- Mg3ZnO4 in Pm-3m, No. 221: rigid-ion Morse (force field) mean atomic volume 9 Å^3/atom
- Ga4AlAs5 in R3m, No. 160: PBE harmonic mean of the directional hole effective masses 0.065 mₑ
- InGaN2 in P3m1: GFN1-xTB (tight binding) B0 86 GPa
- Li2SbAsO6 in R-3, R-3 order with 100% unlike pairs: HSE06 calculated energy band gap 5.2 eV
- Mo3Sb2 in R-3m: MACE-MPA-0 (machine-learned potential) mean atomic volume 19 Å^3/atom
- Fe4PtNi2 in R-3m, No. 166: EAM (force field) (remark: without LO-TO splitting) top zone-centre optical mode 286 cm-1
- LaLuAl2O6 in Imm2, No. 44: PBE+D3(BJ) calculated energy band gap 4.5 eV
- Al3BN4 in Pm, No. 6, under an applied pressure of 8 GPa: PBE maximum first-shell Al–neighbour separation r_max 1.937 Å, volume strain εV -3.429 %
- TaWAs2 in Pmm2, No. 25, -3.6% (100) biaxial strain: r²SCAN (remark: without LO-TO splitting) top zone-centre optical mode 293 cm-1
- Fe7Co5Ni2 in P2/m, No. 10, (001)-plane biaxial strain: +2%, cell clamped out of plane: PBEsol (remark: doubtful) energy difference ΔE with respect to the unstrained lattice 12.00 meV atom⁻¹
- SrBiCuS3 in Cmcm, No. 63: PBE calculated energy band gap 1.6 eV
- Ge2SSe, sheet, +4% biaxial strain in its plane: PBEsol conduction band minimum below the vacuum level 3.7 eV
- ReWMo2O12 in Imm2: LDA electronic density of states near the Fermi level (within about 0.4 eV) 0.131 states/eV per atom
- Ta2V3CN4 in P3m1, No. 156, -2.4% (10-10) biaxial strain: PET-OMat-S (machine-learned potential) energy difference ΔE with respect to the unstrained lattice 27.93 meV atom⁻¹, average of the two in-plane principal stresses (tension taken as positive) -20.18 GPa
- Li3Au in Fm-3m, No. 225: MACE-MPA-0 (machine-learned potential) softest optical mode frequency at q = 0 (negative if unstable) 156.6 cm-1
- NiAgCuIn in Pmmm, No. 47, at the lattice parameters of PtAgCuIn: LAK magnetization M 0.0 μB per atom
- BaSe3 (barium triselenide) in P-42_1m, No. 113: HSE06 calculated lowest direct bandgap 1.866 eV; vs measured: smallest direct gap 1.7 eV (powder, optical absorption edge)
- BaSrMg4Bi4 in P-3m1, No. 164, ε_[1-100] = +2.4%, uniaxial: GLLB-SC calculated energy band gap 1.2 eV
- GaAlN2 in P3m1, No. 156, P3m1 atomic arrangement with 33% mixed pairs: PBE mean atomic volume 11 Å^3/atom
- WMoN2 in P6_3/mmc, No. 194, +1.5% (0001) biaxial strain: r²SCAN cell length a 2.895 Å, c 11.40 Å, crystal density 12.35 g/cm³, mean nearest-neighbour distance 2.171 Å, shortest W–neighbor distance in the first coordination shell 2.146 Å, maximum first-shell W–neighbour separation r_max 2.146 Å
- HfTi3Si4 in Pm, No. 6: revPBE mean atomic volume 16 Å^3/atom
- AlNi in R-3m: SevenNet-0 (machine-learned potential) softest optical mode frequency at q = 0 (negative if unstable) 228.8 cm-1
- ZnSiN2 (zinc silicon nitride) in R3m, No. 160, under an applied pressure of 3 GPa: PBE+D3(BJ) (remark: without LO-TO splitting) top zone-centre optical mode 1020 cm-1
- MoFeNi2 in Pmmm, No. 47, +2% (001) biaxial strain: MACE-MPA-0 (machine-learned potential) mean atomic volume 13 Å^3/atom
- B2 AlRh, at the lattice parameters of FeRh: PBEsol ⟨ρλ⟩ (orientational average) 16.84 10⁻¹⁶ Ω m², ν_VRH 0.302, polycrystalline longitudinal sound velocity 6.514 km/s, aggregate shear-wave velocity VS 3.472 km/s, Debye temperature (elastic) 489.1 K
- MgInAlO4 in R3m, No. 160, under an applied pressure of 3 GPa: HSE06 calculated energy band gap 4.2 eV
- Ir2Ni2GeSi in P3m1, No. 156: PET-OMat-S (machine-learned potential) Voigt–Reuss–Hill shear modulus 19.54 GPa, polycrystalline Young's modulus (Hill) 56.56 GPa, stiffness matrix element C11 299.5 GPa, stiffness matrix element C12 231.0 GPa, stiffness matrix element C13 147.2 GPa, stiffness matrix element C33 155.5 GPa
- SiGe in Amm2, No. 38, -1.2% (100) biaxial strain: Tersoff (force field) (remark: without LO-TO splitting) top zone-centre optical mode 518 cm-1; vs measured: Si0.5Ge0.5 (diamond-type random alloy, Fd-3m): highest zone-centre phonon 490 cm⁻¹ (film, 300 K, Raman scattering)
- Ti3V2N5 in R-3m, No. 166, under an applied pressure of 15 GPa: WC (remark: doubtful) electronic density of states near the Fermi level (within about 0.2 eV) 0.478 states/eV per atom
- CaF2-type nickel disilicide, +2.25% [001]/[110] shear strain: GFN1-xTB (tight binding) energy difference ΔE with respect to the unstrained lattice 0.333 meV atom⁻¹, τ 0.352 GPa
- Ta3NbO10 in Pm, -0.8% biaxial strain in the (001) plane: LDA mean atomic volume 13 Å^3/atom
- HfZr2TiO8 in Cmmm: PBE maximum first-shell Zr–neighbour separation r_max 2.127 Å